Within r²SCAN, PbCu4Au3O12 (lead copper gold oxide) [P2] is found to have a cell volume per atom of 12.0 Å^3/atom.

Within r²SCAN, CaZrO3 [R3c] is found to have a cell volume per atom of 13.2 Å^3/atom. In the lab, CaZrO3 (Pm-3m) shows a volume of 12.99 Å³/atom (diffraction).

Sc4TiN4 [I4/m] was studied in r²SCAN, where its cell volume per atom equals 12.3 Å^3/atom.

Within r²SCAN, Ag11V12O36 (silver vanadium oxide) [C2] is found to have a cell volume per atom of 14.5 Å^3/atom.